Formula	Space group	Case	lab value	Theory	Remark	Result
cubic Ba4Sn3	I-43d, cubic	-	-	r2SCAN+rVV10	-	volumetric mass density 5.19 g cm⁻³; energy relative to competing phases 229 meV per atom; cohesive energy per atom 3.37 eV per atom; density of states at the Fermi level 1.17 per eV per atom
monoclinic NaAc2Cu3O6	C2/m, monoclinic	-	-	r2SCAN+rVV10	-	volumetric mass density 7.78 g cm⁻³; cohesive energy per atom 5.24 eV per atom; density of states at the Fermi level 0.14 per eV per atom
orthorhombic Ca3B2N4	Cmce, orthorhombic	-	Ca3B2N4 (phase not stated): formation enthalpy = -1062.1 kJ/mol, or -1.2231 eV/atom (298 K, oxide melt solution calorimetry)	r²SCAN	-	formation energy -1.36 eV per atom
orthorhombic CsLuO2	Ima2, orthorhombic	-	-	HSE	-	computed smallest direct gap 4.59 eV
tetragonal MgCuSn	P4/nmm, tetragonal	-	-	r2SCAN, for the best-conducting or the mean polarisation	-	ħω_p of the lowest plasmon (most conductive polarisation or polarisation average) 1.96 eV
tetragonal TlPb2Ta3O10	P4/mmm, tetragonal	-	-	DD-r2SCANH with spin-orbit coupling	-	DD-r2SCANH minimum direct gap minus fundamental gap 0.93 eV
TiP-type HfP	-	-	-	GGA-PBEsol	-	electron–phonon coupling constant times mean square phonon energy 134 meV²; ω_log 16.6 meV; superconducting thermodynamic critical field Bc at T = 0 K 0 mT
hexagonal Cu3Al	P63/mmc, hexagonal	species: O2	-	r²SCAN	-	energy liberated on incorporation of O2 10.12 eV per molecule; relative mass taken up as O2 in the first step 1.5 %
orthorhombic LuCoRh2B2	Cmmm, orthorhombic	-	-	r2SCAN+rVV10	-	volume per atom 11.9 Å^3/atom
half-Heusler ZrIrAs	-	-	-	PET-OMAD, quasi-harmonic to first order (on a structure that the potential relaxed and DFT didn't)	-	direction-averaged linear CTE at 300 K (MLIP) 7.8 ppm/°C; linear thermal expansivity α averaged over 300–1000 K with a machine-learned force field 8.1 ppm/°C; mean Grüneisen constant at 300 K using a machine-learned force field 1.83; lattice thermal expansion coefficient (1/a)(da/dT) at 300 K with an ML potential 7.8 ppm/°C; coefficient of thermal expansion in the b direction at 300 K calculated with a machine learning interatomic potential 7.8 ppm/°C; αc (300 K, MLIP) 7.8 ppm/°C
monoclinic KLaSiS4	P21, monoclinic	-	KLaSiS4 (monoclinic): density = 3.127 g/cm³ (single crystal, from X-ray cell)	r²SCAN	-	volumetric mass density 3.02 g cm⁻³; energy relative to competing phases -49 meV per atom; cohesive energy per atom 4.74 eV per atom
rhombohedral Y2TiAl3	R-3m, rhombohedral	-	-	GGA-PBEsol	-	volumetric mass density 4.16 g cm⁻³; density of states at the Fermi level 0.65 per eV per atom
fluorite-type MnF2	-	-	-	harmonic phonons (r2SCAN+U, with PBE+U's Born charges)	-	frequency of the most unstable phonon mode from r²SCAN+U (negative, or 0 if all modes are stable) -65 cm-1; maximum phonon frequency (r2SCAN+U) 435 cm-1
trigonal ThAg2As2	P-3m1, trigonal	-	-	r²SCAN	without LO-TO splitting	top zone-centre optical mode 184 cm-1
cubic ThTe2	Fm-3m, cubic	-	-	HSE	without LO-TO splitting	top zone-centre optical mode 115 cm-1
monoclinic Y2Mo3Sn4	P21/c, monoclinic	-	-	r²SCAN	-	magnetic moment per atom 0.00 μ_B/atom
orthorhombic Ra3SiO	Pnma, orthorhombic	temperature: 300	-	r2SCAN+rVV10	-	maximum directional lattice thermal conductivity at 300 K from the Boltzmann transport equation with r2SCAN 1.17 W/(m·K); average lattice thermal conductivity κL at 300 K without isotope scattering (Boltzmann transport equation, r2SCAN) 1.11 W/(m·K); mean phonon Γ/ω (r2SCAN+vdW, 300 K) 5.3 %; coherence fraction κC/(κP + κC) at 300 K in vdW-corrected r2SCAN 20 %; relative weight of four-phonon processes in the scattering of heat-conducting phonons at 300 K (r2SCAN Boltzmann transport) 11 %; MFP below which phonons contribute 50% of κ_lat at 300 K (r²SCAN, BTE) 9.8 nm
K3Pd2AuH7	P2/m	-	-	r2SCAN+rVV10	-	magnetic moment per atom 0.00 μ_B/atom
cubic Fe6GeSi	Fm-3m, cubic	-	-	r²SCAN	-	magnetic moment per atom 1.92 μ_B/atom
trigonal HfNb4Mo	P-3m1, trigonal	-	-	r²SCAN	-	volumetric mass density 9.90 g cm⁻³; energy relative to competing phases 82 meV per atom; density of states at the Fermi level 1.39 per eV per atom
orthorhombic CsCu2Br3	Cmcm, orthorhombic	-	optical gap = 3.89 eV (powder, photoluminescence excitation peak at room temperature)	HSE	-	computed smallest direct gap 3.08 eV
monoclinic PtP2I2	P21/c, monoclinic	-	-	r2SCAN+rVV10	-	volume per atom 27.8 Å^3/atom
cubic RbAgTe	P213, cubic	-	-	vdW-DF-cx	-	magnetic moment per atom 0.00 μ_B/atom
hexagonal La2Al2I	P63/mmc, hexagonal	-	-	phonons alone in PBEsol, at 300 K	-	electron λ_mfp(300 K) 9.3 nm